| compound | symmetry | theory | remark | result | measured |
|---|---|---|---|---|---|
| AgSbS₂ | Fd3̄m | HSE06 hybrid DFT | - | volume 21.5 Å³ per atom | AgSbS2 (C2/c): volume = 23.17 Å³/atom (diffraction) |
| K₂WF₇ | P1 | r2SCAN+U | the magnetic order is undecided | largest atomic moment 0.47 μB; magnetisation 0.07 T; lead of parallel spins over the best other order 0.0 meV per magnetic atom | - |